tetragonal LiInO2, uniaxial ε_[001] = +2%, ε_⊥ = 0; DFT-PBEsol; energy relative to the unstrained cell 1.135 meV/atom; uniaxial stress, positive in tension 1.588 GPa
cubic intermetallic TiPdSn (space group F-43m, no. 216), with the lattice vectors of HfPdSn; DFT-PBEsol (remark: doubtful); mean electronic relative permittivity 25.01; long-wavelength refractive index (mean over directions) 5.001
monoclinic TiTaGeSi3 (space group C2, no. 5), -3.6% (100) biaxial strain; PET-OMAD-S (machine-learned potential); volume 13.7 Å³ per atom
tetragonal intermetallic PtPdNi2 (space group I-4m2, no. 119); EAM (force field); elastic constant C44 79.98 GPa; Poisson's ratio (Hill average) 0.380; longitudinal speed of sound in a polycrystal 4.479 km/s; transverse speed of sound in a polycrystal 1.970 km/s; elastic Debye temperature 283.2 K
rhombohedral Li4PCl (space group R-3m, no. 166); DFT (LDA); volume 17.1 Å³ per atom
body-centered cubic K; DFT-PBEsol; bulk modulus 4 GPa; vs measured: bulk modulus = 3.2 GPa (isothermal)
PbO, sheet, +2.4% uniaxial strain in its plane, at right angles to a shortest lattice vector; DFT-r2SCAN; hole mass (harmonic mean over directions) 2.321 m_e; energy relative to the unstrained cell 0.674 meV/atom; uniaxial stress, positive in tension 0.403 N/m
orthorhombic tantalum oxide Ta2O5 (space group Cmmm, no. 65); HSE03; calculated smallest direct gap 3.905 eV; vs measured: Ta2O5 (Amm2): band gap = 4.0 eV (powder, diffuse reflectance)